DFT results

Task: estimate the r2SCAN result for Hf6CoGa2 (P-62m) (at 16 GPa).
Answer: lattice constant a 7.467 Å, lattice constant c 3.190 Å, density 13.68 g/cm³, mean distance to the nearest neighbour 2.645 Å, shortest distance from Co to its first shell of neighbours 2.475 Å and longest distance from Co to its first shell of neighbours 2.475 Å

Task: estimate the r2SCAN result for monoclinic ordered Ba0.5Sr0.25Ca0.25Te (#10).
Answer: lattice constant a 8.333 Å, lattice constant b 4.812 Å, lattice constant c 8.348 Å, density 4.801 g/cm³, mean distance to the nearest neighbour 3.349 Å and β of the conventional cell 109.4 °

Q: What does HSE06 give for tetragonal K2MgCl2I2 (#139) (external pressure of 1 GPa)?
A: The lattice constant a is 4.983 Å, the lattice constant c is 17.50 Å, the density is 3.265 g/cm³, the mean distance to the nearest neighbour is 2.864 Å, the shortest distance from I to its first shell of neighbours is 2.904 Å and the longest distance from I to its first shell of neighbours is 2.904 Å.

Q: What does r2SCAN give for rhombohedral Ga2AlB2P5 (#160)?
A: The lattice constant a is 3.604 Å, the lattice constant c is 44.76 Å, the density is 3.393 g/cm³, the mean distance to the nearest neighbour is 2.137 Å, the shortest distance from Ga to its first shell of neighbours is 2.271 Å and the longest distance from Ga to its first shell of neighbours is 2.333 Å.

Measurements on MgGeO3 (ilmenite, R-3) find a density of 4.97 g/cm³.
Q: What does HSE06 give for post-perovskite magnesium metagermanate?
A: The lattice constant a is 2.804 Å, the lattice constant b is 9.334 Å, the lattice constant c is 6.920 Å, the density is 5.315 g/cm³, the mean distance to the nearest neighbour is 1.925 Å and the shortest distance from O to its first shell of neighbours is 1.896 Å.

Task: estimate the r2SCAN result for hexagonal Zr4SnC2Sb (#187) (external pressure of 6 GPa).
Answer: lattice constant a 3.367 Å, lattice constant c 14.16 Å, density 7.521 g/cm³, mean distance to the nearest neighbour 2.480 Å, shortest distance from C to its first shell of neighbours 2.300 Å and longest distance from C to its first shell of neighbours 2.305 Å

Q: What does HSE06 give for trigonal La3LuSc2O9 (#156)?
A: The lattice constant a is 3.714 Å, the lattice constant c is 17.59 Å, the density is 6.524 g/cm³ and the mean distance to the nearest neighbour is 2.252 Å.

Task: estimate the r2SCAN result for trigonal ordered YAs0.5Sb0.5 (#156) (external pressure of 3 GPa).
Answer: lattice constant a 4.158 Å, lattice constant c 14.20 Å, density 5.849 g/cm³, mean distance to the nearest neighbour 2.957 Å, shortest distance from As to its first shell of neighbours 2.882 Å and longest distance from As to its first shell of neighbours 2.970 Å

Task: estimate the r²SCAN+rVV10 result for rhombohedral NbSnPtTe6 (#146) ((0001) in-plane biaxial strain of -1%).
Answer: lattice constant a 7.126 Å, lattice constant c 17.81 Å, density 7.455 g/cm³, mean distance to the nearest neighbour 2.743 Å, shortest distance from Nb to its first shell of neighbours 2.765 Å and longest distance from Nb to its first shell of neighbours 2.799 Å

Experiment gives SiO2 (C2221) a = 5.034, b = 8.755, c = 8.212 Å (diffraction, on the paper's own axes). Experiment gives unstrained SiO2 (α-tridymite, C2221) a density of 2.26 g/cm³ (natural mineral).
Task: estimate the PBEsol result for orthorhombic tridymite (silicon(IV) oxide) (#20) (+2% axial strain in the [100] direction).
Answer: lattice constant a 5.102 Å, lattice constant b 8.873 Å, lattice constant c 8.384 Å, density 2.103 g/cm³, mean distance to the nearest neighbour 1.615 Å and shortest distance from Si to its first shell of neighbours 1.610 Å

Q: What does r²SCAN+rVV10 give for orthorhombic NbWTa2Te8 (#25)?
A: The lattice constant a is 3.646 Å, the lattice constant b is 14.10 Å, the lattice constant c is 6.322 Å, the density is 8.475 g/cm³ and the mean distance to the nearest neighbour is 2.764 Å.

In experiments on unstrained MgSe (cubic), the density is 4.2 g/cm³. In experiments on unstrained MgSe (hexagonal, P63mc), a = 4.145, c = 6.723 Å.
Task: estimate the HSE06 result for wurtzite magnesium selenide (#186) (-1.5% axial strain in the [11-20] direction).
Answer: lattice constant a 4.227 Å, lattice constant c 6.832 Å, density 3.280 g/cm³, mean distance to the nearest neighbour 2.566 Å, shortest distance from Se to its first shell of neighbours 2.566 Å and longest distance from Se to its first shell of neighbours 2.579 Å

Task: estimate the PBEsol result for CrPt5 (Cmmm).
Answer: lattice constant a 3.854 Å, lattice constant b 11.65 Å, lattice constant c 3.894 Å, density 19.51 g/cm³ and mean distance to the nearest neighbour 2.697 Å

Task: estimate the HSE06 result for rhombohedral ordered Hg0.25Cd0.75Se0.5Te0.5 (#160) ((10-10) in-plane biaxial strain of -1%).
Answer: lattice constant a 4.521 Å, lattice constant c 43.61 Å, density 6.200 g/cm³, mean distance to the nearest neighbour 2.703 Å, shortest distance from Te to its first shell of neighbours 2.787 Å and longest distance from Te to its first shell of neighbours 2.832 Å

Task: estimate the r2SCAN result for Fe2CoPd3Ni2 (R3m) (at 3 GPa).
Answer: lattice constant a 2.634 Å, lattice constant c 50.35 Å, density 9.999 g/cm³, mean distance to the nearest neighbour 2.520 Å, shortest distance from Pd to its first shell of neighbours 2.606 Å and longest distance from Pd to its first shell of neighbours 2.826 Å

Task: estimate the r2SCAN result for Te2SeSO8 (Cm) (+1% uniaxial strain along [010]).
Answer: lattice constant a 13.02 Å, lattice constant b 6.727 Å, lattice constant c 4.423 Å, density 4.462 g/cm³, mean distance to the nearest neighbour 1.718 Å and shortest distance from O to its first shell of neighbours 1.519 Å

As measured, Na4HgP2 (R-3m) has a = 5.008 Å (single crystal, single-crystal X-ray diffraction).
Task: estimate the PBEsol result for rhombohedral Na4HgP2 (#166).
Answer: lattice constant a 4.970 Å, lattice constant c 25.39 Å, density 3.251 g/cm³, mean distance to the nearest neighbour 2.684 Å, shortest distance from Hg to its first shell of neighbours 2.384 Å and longest distance from Hg to its first shell of neighbours 2.384 Å

Task: estimate the PBEsol result for tetragonal Fe2ZnSi (#123) (+4.5% axial strain in the [001] direction).
Answer: lattice constant a 2.723 Å, lattice constant c 6.001 Å, density 7.654 g/cm³, mean distance to the nearest neighbour 2.393 Å, shortest distance from Zn to its first shell of neighbours 2.547 Å and longest distance from Zn to its first shell of neighbours 3.001 Å

Q: What does PBEsol give for tetragonal Pd9NiAg2 (#123)?
A: The lattice constant a is 3.884 Å, the lattice constant c is 11.56 Å, the density is 11.73 g/cm³, the mean distance to the nearest neighbour is 2.704 Å, the shortest distance from Ni to its first shell of neighbours is 2.661 Å and the longest distance from Ni to its first shell of neighbours is 2.746 Å.

Q: What does r²SCAN+D3(BJ) give for monoclinic C18H8N4Se2 (#12) (external pressure of 1 GPa)?
A: The lattice constant a is 10.85 Å, the lattice constant b is 18.04 Å, the lattice constant c is 3.251 Å, the density is 2.311 g/cm³, the mean distance to the nearest neighbour is 1.256 Å and the mean distance from the Se site to its first shell of neighbours is 1.881 Å.

Q: What does r2SCAN give for Na2BeGeAs2 (P3m1)?
A: The lattice constant a is 3.790 Å, the lattice constant c is 10.24 Å, the density is 3.616 g/cm³ and the mean distance to the nearest neighbour is 2.600 Å.

In the lab, C2H8Cl2N4O2Zn (P-1) shows a = 6.275, b = 6.835 Å (X-ray structure analysis, on the paper's own axes).
Q: What does HSE06+D3 give for triclinic C2H8Cl2N4O2Zn (#2)?
A: The lattice constant a is 6.180 Å, the lattice constant b is 6.763 Å, the lattice constant c is 11.48 Å, the density is 1.973 g/cm³ and the mean distance to the nearest neighbour is 1.243 Å.

Q: What does r2SCAN give for monoclinic HfZr2NiSi4 (#6) ((010) in-plane biaxial strain of -1.5%)?
A: The lattice constant a is 5.012 Å, the lattice constant b is 3.795 Å, the lattice constant c is 6.965 Å, the density is 6.759 g/cm³, the mean distance to the nearest neighbour is 2.474 Å and the shortest distance from Si to its first shell of neighbours is 2.265 Å.

Task: estimate the HSE06 result for B5PAs3Sb (R3m).
Answer: lattice constant a 3.407 Å, lattice constant c 41.80 Å, density 5.115 g/cm³, mean distance to the nearest neighbour 2.048 Å, shortest distance from As to its first shell of neighbours 2.036 Å and longest distance from As to its first shell of neighbours 2.085 Å

As measured, C10H12N2 (Cc) has a = 5.113, b = 16.402, c = 10.171 Å (single crystal, 100 K, single-crystal X-ray diffraction, on the paper's own axes).
Task: estimate the r²SCAN+D3(BJ) result for monoclinic C10H12N2 (#9) (external pressure of 0.5 GPa).
Answer: lattice constant a 4.899 Å, lattice constant b 16.38 Å, lattice constant c 9.942 Å, density 1.340 g/cm³, mean distance to the nearest neighbour 1.127 Å and shortest distance from H to its first shell of neighbours 1.034 Å

Task: estimate the r2SCAN result for orthorhombic ordered MgS0.25Se0.5Te0.25 (#25) (external pressure of 2 GPa).
Answer: lattice constant a 4.193 Å, lattice constant b 8.443 Å, lattice constant c 5.844 Å, density 3.330 g/cm³, mean distance to the nearest neighbour 2.512 Å and mean distance from the Mg site to its 4 nearest neighbours 2.567 Å

Q: What does r2SCAN give for tetragonal Ag2CoSiTe4 (#121) ((001) in-plane biaxial strain of +0.8%)?
A: The lattice constant a is 6.082 Å, the lattice constant c is 12.72 Å, the density is 5.737 g/cm³, the mean distance to the nearest neighbour is 2.620 Å, the shortest distance from Si to its first shell of neighbours is 2.562 Å and the longest distance from Si to its first shell of neighbours is 2.562 Å.

When CsLaCdTe3 (Cmcm) is measured, a = 4.639, b = 16.702, c = 12.168 Å (293 K, diffraction, on the paper's own axes). When unstrained CsLaCdTe3 (orthorhombic, Cmcm) is measured, the density is 5.404 g/cm³ (calculated from X-ray cell).
Task: estimate the HSE06 result for orthorhombic CsLaCdTe3 (#63) (-0.75% axial strain in the [100] direction).
Answer: lattice constant a 4.652 Å, lattice constant b 17.27 Å, lattice constant c 12.27 Å, density 5.167 g/cm³, mean distance to the nearest neighbour 3.083 Å and shortest distance from Cd to its first shell of neighbours 2.812 Å

Task: estimate the r²SCAN+D3(BJ) result for monoclinic Nb3VSe10 (#6) ((001) in-plane biaxial strain of -1%).
Answer: lattice constant a 8.054 Å, lattice constant b 4.860 Å, lattice constant c 9.085 Å, density 5.229 g/cm³, mean distance to the nearest neighbour 2.366 Å and shortest distance from Nb to its first shell of neighbours 2.276 Å

Q: What does PBEsol give for rhombohedral lead hafnium oxide (PbHfO3) (#161)?
A: The lattice constant a is 5.818 Å, the lattice constant c is 14.35 Å, the density is 10.27 g/cm³ and the mean distance to the nearest neighbour is 2.142 Å.

Q: What does r2SCAN give for orthorhombic Sn2PbCdTe4 (#65)?
A: The lattice constant a is 8.953 Å, the lattice constant b is 12.67 Å, the lattice constant c is 4.482 Å, the density is 6.973 g/cm³ and the mean distance to the nearest neighbour is 3.124 Å.

Measurements on unstrained Pb3Sb2O8 (phase not stated) find a density of 6.58 g/cm³ (293 K).
Task: estimate the r²SCAN+rVV10 result for monoclinic Pb3Sb2O8 (#12) ((001) in-plane biaxial strain of +1.5%).
Answer: lattice constant a 11.15 Å, lattice constant b 6.560 Å, lattice constant c 7.996 Å, density 7.851 g/cm³, mean distance to the nearest neighbour 2.030 Å and shortest distance from Sb to its first shell of neighbours 1.905 Å